DFT results

Bi (space group C2/m) by LDA → DOS near E_F (about ±0.4 eV) 0.579 states/eV per atom
HgMg3S3Se (space group P3m1) by AM05 → volume per atom 24.4 A^3/atom
CaMgTi2O6 (space group Imm2) by PBEsol → effective mass of electrons 0.89 mₑ
TaHfCN (space group R3m) by PBE → calculated E_gap 0.00 eV
ordered WSe1.5Te0.5 (space group P2_1/m) by optB88-vdW → effective mass of electrons 0.58 mₑ
CuPt-ordered Ga2AsSb (space group R3m) by r2SCAN → volume per atom 25.8 A^3/atom
ordered SnS0.5Se1.5 (space group P-3m1), P-3m1 configuration, 12% heteroatomic pairs by LDA (remark: doubtful: it includes the strain energy of another functional's geometry) → ΔE relative to the P3m1 configuration 0.050 meV atom⁻¹
10H-ZnS (space group P63mc), +1.6% biaxial strain in the (0001) plane by PBEsol → effective mass of electrons 0.16 mₑ [experiment: unstrained ZnS (F-43m): electron mass = 0.2 m_e (infrared cyclotron resonance in pulsed fields)]
L10 CoFe (space group P4/mmm), at 7.5 GPa by PBE → calculated density 8.623 g/cc, average nearest-neighbour interatomic distance 2.430 Å, closest interatomic contact involving cobalt 2.430 Å [experiment: CoFe (phase not stated) at ambient pressure: density = 8031 kg/m³, or 8.031 g/cm³]
ε-ZrH2 (space group I4/mmm) by r2SCAN (remark: without LO-TO splitting) → highest phonon wavenumber at q = 0 (without LO–TO splitting) 1330 cm⁻¹
LiVF6 (space group P2_1/c) by PBE+U → largest single-site spin moment (m_max) 0.000 μB
Na2FeO4 (space group Cmcm), -1.6% (001) biaxial strain by PET-OMat-S (machine-learned potential) (remark: without LO-TO splitting) → highest phonon wavenumber at q = 0 (without LO–TO splitting) 866 cm⁻¹
ordered Ta0.4Nb0.6N (space group P-6m2), -1.5% (0001) biaxial strain by PBE (remark: without LO-TO splitting) → highest phonon wavenumber at q = 0 (without LO–TO splitting) 619 cm⁻¹
Fe2Sn (space group Cmmm) by PET-OMat-S (machine-learned potential) (remark: doubtful: it relaxed to a cell whose proportions differ from the given one's by over 8%) → formation enthalpy 0.27 eV per atom
ordered Cd0.5Zn0.5S (space group P-4m2), at 1.5 GPa by PBEsol → volume per atom 21.4 A^3/atom
KLuSTe (space group R3m), at the lattice parameters of KLaSTe by PBE (remark: without LO-TO splitting) → highest phonon wavenumber at q = 0 (without LO–TO splitting) 185 cm⁻¹
Si2CGe (space group P3m1) by LDA → DOS near E_F (about ±0.2 eV) 0.226 states/eV per atom, average v_F 5.408 10⁵ m/s
AlGaSb2 (space group P-4m2) by PBE → calculated E_gap 0.34 eV
ordered Mg0.25Zn0.75O (space group P3m1), -1.5% (0001) biaxial strain by PET-MAD-S 1.6 (machine-learned potential) → strain energy E_s 3.734 meV atom⁻¹, mean biaxial stress (tension positive) -3.428 GPa
wurtzite InSb by PET-OMAD-S (machine-learned potential) → bulk modulus K 45 GPa [experiment: InSb (phase not stated): bulk modulus = 46.9 GPa (298 K, cubic, from single-crystal elastic constants)]
Sn4Se5S3 (space group Cm), +2% biaxial strain in the (010) plane, other dimensions held by LAK → effective mass of electrons 0.37 mₑ
LaTaN2O (space group Fmmm), +2% [010] uniaxial strain by PBE (remark: doubtful) → effective mass of electrons 0.29 mₑ
NiMn (space group R-3m) by PBEsol (remark: doubtful) → volume per atom 10.3 A^3/atom [experiment: NiMn (P4/mmm): volume = 11.89 Å³/atom (diffraction)]
TaNbN2 (space group P-6), -4.5% uniaxial strain along [0001] by PBE → unit cell dimension a 5.285 Å, c-axis length 5.575 Å, calculated density 11.15 g/cc, average nearest-neighbour interatomic distance 2.085 Å, d_min(Ta–first shell) 2.053 Å, maximum first-shell Ta–neighbour separation r_max 2.141 Å
Pb2ZrTiO6 (space group P4mm) by PBEsol+U → relative energy vs. the Pmm2 polymorph -8.92 meV atom⁻¹
WV3O8 (space group Pmmm), +6.75% shear strain between [010] and [001] by PBE → average nearest-neighbour interatomic distance 1.946 Å, d_min(W–first shell) 1.928 Å, maximum first-shell W–neighbour separation r_max 1.996 Å
TaMo3As4 (space group Cmc2_1), [001], [010] shear strain component = +4.5% by PBE → DOS near E_F (about ±0.4 eV) 0.614 states/eV per atom, strain energy E_s 13.06 meV atom⁻¹, shear stress component 5.481 GPa
Rh2Co3Al5 (space group P-6m2) by LDA → magnetic moment per atom 0.53 μB per atom
InGaO3 (space group R-3), -0.8% [0001] uniaxial strain by HSE06+D3(BJ) → calculated minimum vertical band gap 3.642 eV [experiment: unstrained InGaO3 (β-Ga2O3 type, C2/m): band gap = 3.3 eV (approximate)]
high quartz (SiO2) by PBE+D3(BJ) → volume per atom 13.8 A^3/atom [experiment: volume = 13.23 Å³/atom (diffraction)]
ordered Cd0.5Zn0.5O (space group P3m1) by PBEsol → formation enthalpy -1.21 eV per atom
Pd3As (space group I-4) by LDA → formation enthalpy -0.37 eV per atom